Calculated properties

HSE gives Nb₁₂WO₃₃ (niobium tungsten oxide) (C2) (-1% biaxial strain in the (100) plane) a calculated direct band gap of 3.713 eV, an E_strain of 2.231 meV per atom and a ⟨σ∥⟩ (tension positive) of -2.569 GPa.
HSE predicts that Mn6Zn7 (R-3m) (remark: not the ground state) has a mean atomic volume of 15.9 Å^3/atom.
LDA gives C₂H₅N₁₁O₂ (P1̄) (remark: doubtful) a harmonic average of the effective mass of holes over crystal directions of 7.527 m₀.
SevenNet-l3i5 (machine-learned potential) predicts that Ti₂Co₂Cu₂InAl (P4̄m2) has a mean atomic volume of 13.7 Å^3/atom.
SevenNet-l3i5 (machine-learned potential) predicts that RbBrF₂ (R3̄m) (remark: doubtful: it relaxed to a cell whose proportions differ from the given one's by over 8%) has a G_VRH of 2.43 GPa, a Young's modulus E in the Hill approximation of 6.88 GPa, a c11 of 22.06 GPa, a c12 of 12.24 GPa, a c13 of 10.93 GPa and a c33 of 14.10 GPa.
r²SCAN+rVV10+SOC gives CoPtNi₂Si₄ (cobalt platinum nickel silicide) (I4mm) (-2.4% biaxial strain in the (001) plane) an average DOS within approximately ±0.2 eV of the Fermi level of 0.286 states/eV per atom, an E_strain of 15.35 meV per atom and a ⟨σ∥⟩ (tension positive) of -8.926 GPa.
GGA-PBEsol predicts that CrCoPt₆ intermetallic (P4mm) has an average DOS within approximately ±0.4 eV of the Fermi level of 1.304 states/eV per atom and a largest on-site spin moment of 2.624 Bohr magnetons.
HSE predicts that Li₂ZnGeS₄ (I4̄2m) has a calculated direct band gap of 3.450 eV. Experiment gives Li2ZnGeS4 (β, monoclinic, Pc) a band gap of 3.49 eV.
HSE gives open-framework Si (Si24) (+1.6% uniaxial strain along [001]) a mean atomic volume of 21.8 Å^3/atom. Experiment gives unstrained Si (Fd-3m) a volume of 20.02 Å³/atom (298 K, diffraction).
r²SCAN predicts that Ca₈Co intermetallic (Fm3̄m) has an a of 11.14 Å, a density of 1.823 g/cm^3, a nearest-neighbor distance averaged over all atoms of 2.979 Å, a shortest Ca–neighbor distance in the first coordination shell of 2.704 Å and a first-shell Ca bond distance (max.) of 3.940 Å.
r²SCAN predicts that Hg₂SeTe (P4̄m2) (P-4m2 order with 33% unlike pairs) has a mean atomic volume of 32.5 Å^3/atom.
r²SCAN predicts that AgTi₇ intermetallic (Fm3̄m) has a density of 5.313 g/cm^3, a nearest-neighbor distance averaged over all atoms of 2.903 Å, an a of 8.212 Å and an average nearest-neighbor distance at the 12-coordinate Ti site of 2.903 Å.
r²SCAN predicts that Al (R3̄m) has a mean atomic volume of 16.0 Å^3/atom. In the lab, Al (Fm-3m) shows a volume of 16.60 Å³/atom (diffraction).
HSE predicts that MgPb₃Se₂Te₂ (R3m) (-2% biaxial strain in the (10-10) plane) has a mean atomic volume of 29.0 Å^3/atom.
HSE gives AgAu₇CuSn₂ intermetallic (Cm) (-2.25% uniaxial strain along [100]) a calculated band gap of 0.00 eV.
PET-MAD-S 1.6 (machine-learned potential) gives Y₃PdIn₅ intermetallic (P6̄2m) (remark: without LO-TO splitting) a top zone-centre optical mode of 167 cm⁻¹.